DFT results

orthorhombic Cd2SnO4; an independent-particle absorption spectrum (r2SCAN+rVV10, shifted to HSE06's gap); birefringence at 589 nm 0.009; index of refraction n for 589 nm light 2.15; calculated absorption onset relative to the band gap 0.76 eV
RbInSe2 (I4/mcm, #140); r2SCAN+rVV10; E_f -1.1 eV per atom
K3V(O2)4 (I-42m, #121); DD-r2SCANH; calculated bandgap 5.3 eV
NdS (Fm-3m, #225); r2SCAN; volume per atom 24 A^3/atom; vs measured: volume = 23.03 Å³/atom (diffraction)